First-principles data

SevenNet-l3i5+D3(BJ) (machine-learned potential) gives ordered Sc<sub>0.8</sub>Al<sub>0.1</sub>Ga<sub>0.1</sub>N [R-3m] a volume of 10.7 Å³ per atom.
PET-OMat-S (machine-learned potential) gives VCsF<sub>4</sub> [P-62m] a volume of 18.9 Å³ per atom.
PET-OMat-S (machine-learned potential) predicts that anti-NiAs-type NbN has a volume of 11.1 Å³ per atom. Experiment gives NbN (P63/mmc) a volume of 10.55 Å³/atom (diffraction).
DFT-PBEsol gives cubic SnCsBr<sub>3</sub> a volume of 38.3 Å³ per atom.
DFT-PBE gives NiCo<sub>2</sub>Si<sub>6</sub> [Immm] a volume of 12.9 Å³ per atom.
DFT-PBEsol predicts that Pb<sub>2</sub>Si<sub>2</sub>GeC<sub>3</sub> [Fmm2] has a volume of 16.5 Å³ per atom.
PBEsol+D3(BJ) gives zinc-blende GaAs [F-43m] a volume of 22.5 Å³ per atom. In the lab, GaAs (F-43m) shows a volume of 22.59 Å³/atom (diffraction).
PET-OMat-S (machine-learned potential) gives ordered Al<sub>1.75</sub>In<sub>0.25</sub>NP [Cm] a volume of 15.6 Å³ per atom.
DFT (LDA) gives B3 AlSb a volume of 28.5 Å³ per atom. When AlSb (F-43m) is measured, the volume is 28.86 Å³/atom (diffraction).
PET-MAD-S 1.6 (machine-learned potential) predicts that Nb2CN [Amm2] has a volume of 11.2 Å³ per atom.
DFT-PBE gives c-BN a volume of 5.9 Å³ per atom. Measurements on it find a volume of 5.91 Å³/atom (diffraction).
PET-MAD-S 1.6 (machine-learned potential) predicts that Ni<sub>2</sub>GeNb [Pmmn] has a volume of 13.3 Å³ per atom.
DFT-PBE gives ZrTaNbGa9 [Cm] a volume of 16.7 Å³ per atom.
DFT-PBE gives SnGe2O6 [C2] a volume of 21.6 Å³ per atom.
PET-MAD-S 1.6 (machine-learned potential) gives InSc2N3 [P3m1] a volume of 14.9 Å³ per atom.
DFT-PBEsol predicts that SnAuCu [I4/mmm] has a volume of 17.7 Å³ per atom.
MACE-MPA-0 (machine-learned potential) predicts that ZnCdMgTe<sub>3</sub> [P3m1] has a volume of 33.8 Å³ per atom.
DFT-PBEsol predicts that ordered Hf<sub>0.5</sub>Ti<sub>0.5</sub>O<sub>2</sub> [P2<sub>1</sub>/m] has a volume of 18.4 Å³ per atom.
DFT-PBE predicts that B2 AgSc [Pm-3m] has a volume of 20.3 Å³ per atom. Experiment gives AgSc (Pm-3m) a volume of 19.86 Å³/atom (diffraction).
PET-MAD-S 1.6 (machine-learned potential) predicts that SnGeSi [C2/m] has a volume of 25.5 Å³ per atom.
AM05 predicts that bcc Fe [Im-3m] has a volume of 10.8 Å³ per atom. As measured, it has a volume of 11.78 Å³/atom (diffraction).
MACE-MPA-0 (machine-learned potential) gives Hg [Im-3m] a volume of 29.7 Å³ per atom. Measurements on Hg (P21/c) find a volume of 45.13 Å³/atom (diffraction).
DFT-PBEsol gives VTiGe<sub>2</sub> [Imm2] a volume of 14.9 Å³ per atom.
DFT-PBE predicts that CoMnLi<sub>2</sub>As<sub>2</sub> [P-4m2] (remark: doubtful) has a volume of 15.0 Å³ per atom.
MACE-MPA-0 (machine-learned potential) predicts that VTiGe<sub>4</sub> [F222] has a volume of 15.4 Å³ per atom.
PET-MAD-S 1.6 (machine-learned potential) predicts that Ca<sub>4</sub>F<sub>6</sub>BrCl [Pm] has a volume of 17.4 Å³ per atom.
EAM (force field) predicts that FeMo2Ni2 [C2/m] (remark: not the ground state) has a volume of 13.3 Å³ per atom.
DFT-r2SCAN gives GaBiTe<sub>3</sub> [C2/m] a volume of 31.1 Å³ per atom.
PET-MAD-S 1.6 (machine-learned potential) predicts that ordered Ga<sub>0.4</sub>Sc<sub>0.6</sub>N [C2/m] has a volume of 10.6 Å³ per atom.
MACE-MPA-0 (machine-learned potential) gives Mn<sub>3</sub>Mg<sub>2</sub>O<sub>8</sub> [C2/m] a volume of 10.8 Å³ per atom.
PBE+D3(BJ) predicts that Bi<sub>3</sub>SbTe<sub>6</sub> [Pm] has a volume of 33.6 Å³ per atom.
DFT-PBEsol predicts that ordered Zr<sub>0.5</sub>Ti<sub>0.5</sub>O<sub>2</sub> [P2<sub>1</sub>/m] has a volume of 11.3 Å³ per atom.